DFT results

Ba2SrCaAg in #123 | r2SCAN+SOC | mean atomic volume 51.7 A^3/atom
hexagonal yttrium oxide in #164 | r2SCAN | mean atomic volume 13.5 A^3/atom [measured: Y2O3 (Ia-3): volume = 14.89 Å³/atom (diffraction)]
Ga3Sn in #221 | HISS | mean atomic volume 21.1 A^3/atom
ZnGa2SnAs4 in #121 | vdW-DF3-opt1 | mean atomic volume 23.7 A^3/atom
Ba2RuZnO6 in Fm-3m, +1% uniaxial strain along [111] | r2SCAN (remark: not the ground state) | mean atomic volume 13.2 A^3/atom
alpha-chromia | LC-ωPBE (remark: not the ground state) | mean atomic volume 9.6 A^3/atom [measured: volume = 9.65 Å³/atom (diffraction)]
FrRbNa2OBr2 in #107 | LDA | mean atomic volume 27.3 A^3/atom
Zn2N in Pnnm | LDA | mean atomic volume 11.3 A^3/atom
LaRu2SiAs in #107, (001) plane strained biaxially by -1% | r2SCAN | mean atomic volume 18.0 A^3/atom
CaZnGa in #194, pressurized to 0.5 GPa | LDA | mean atomic volume 19.5 A^3/atom
Rb2LuGaCl6 in #148 | HSE06 | mean atomic volume 32.4 A^3/atom
NbTi2C2N in #38 | optPBE-vdW | mean atomic volume 10.9 A^3/atom